First-principles data

Compound  Symmetry  Case  Theory  Remark  Result  measured
YTlTe₂  R3̄m  -  PBEsol  doubtful: the gap is so narrow that the bands may be inverted  electron band mass 0.54 m₀  -
Heusler AlNi₂Hf  -  -  PBEsol  -  volume 13.6 Å3/atom  -
Zn₃Ti  Fm3̄m  -  PET-OMat-S (machine-learned potential)  -  lowest zone-centre optic mode frequency (negative when imaginary) 148.6 cm-1  -
cubic cadmium fluoride  -  P = 2.5 GPa  PET-OMAD-S (machine-learned potential)  -  GH 29.61 GPa; modulus of elasticity (Hill average) 81.97 GPa; elastic stiffness coefficient c11 187.2 GPa; elastic stiffness coefficient c12 83.15 GPa; elastic stiffness coefficient c44 19.93 GPa; polycrystalline Poisson's ratio ν (Hill average) 0.384  CdF2 (cubic, Fm-3m) at ambient pressure: C11 184 GPa; CdF2 (fluorite, Fm-3m) at ambient pressure: shear modulus 32.62 GPa (295 K, Hill average of single-crystal constants, ultrasonic pulse), C12 66.2 GPa (single crystal, 295 K), C44 21.7 GPa (single crystal, 300 K, ultrasonic), Poisson's ratio 0.36 (295 K, Hill average of single-crystal constants, ultrasonic pulse)
fluorite-type CoSi2  Fm-3m  -  PET-MAD-S 1.6 (machine-learned potential)  -  volume 12.5 Å3/atom  volume 12.87 Å³/atom (diffraction)
T2-MgAl2C2  P-3m1  -  PBE0@PBE  -  theoretical minimum direct energy gap 4.552 eV  -
Ag2CuIn  P-6m2  -  r2SCAN  -  N(E) within ~0.2 eV of EF 0.257 states/eV per atom; Fermi velocity averaged over the Fermi surface 11.07 10⁵ m/s; direction-averaged ωp 7.587 eV; bare in-plane plasma frequency ωp,ab 7.294 eV; unscreened plasma frequency along c 8.142 eV; directionally averaged resistivity–mean free path product 10.62 10⁻¹⁶ Ω m²  -
ScInN₂  R3m  -  r2SCAN  -  theoretical band gap 1.66 eV  -